Calculated properties

Compound & Symmetry & measured & Functional & Result \\
\hline
YP$_{5}$ (yttrium pentaphosphide) & P2$_{1}$/m & - & r2SCAN+rVV10 & V/N 20.2 Å³ per atom \\
t-hafnium oxide & - & HfO2 (P21/c): formation enthalpy = -1145 kJ/mol (298 K, Barin thermochemical tables); HfO2 (phase not stated): cohesive energy = 7.815 eV per atom (heats of formation) & the RPA on formation and cohesion (on r2SCAN's orbitals) & E$_{coh}$ (RPA) 7.48 eV per atom; formation energy from exact exchange plus RPA correlation (EXX+RPA) -3.73 eV per atom \\
CaAgAs & P$\bar{6}$2m & - & DFT (r2SCAN) & formation enthalpy -0.90 eV per atom \\
HfSn2 & P6222 & - & DFT (r2SCAN) & bulk elastic modulus 102 GPa \\